Simulation summary

* Pb₃SnTe₄ (P4/mmm, no. 123): r²SCAN+rVV10 shifted to the HSE06 gap refractive index at long wavelengths 5.13, electronic permittivity 26.3, refractive index at 589 nm 6.93, birefringence at long wavelengths 0.030, birefringence at 589 nm 1.099, onset of direct absorption at 1 per μm 0.93 eV [measured: Sn0.25Pb0.75Te (alloy, Fm-3m): electronic permittivity = 38 (film, 300 K, infrared reflectivity)]
* CeAu₄Zn₂ (I4/mmm, no. 139): r2SCAN electrons per atom (filled shells, Ce 5d) 2.5, band centre from the Fermi level (filled shells, Ce 5d) -3.26 eV, electrons per atom (filled shells, Ce 4f) 1.2, band centre from the Fermi level (filled shells, Ce 4f) -0.49 eV, electrons per atom (filled shells, Au 5d) 9.7, band centre from the Fermi level (filled shells, Au 5d) -4.91 eV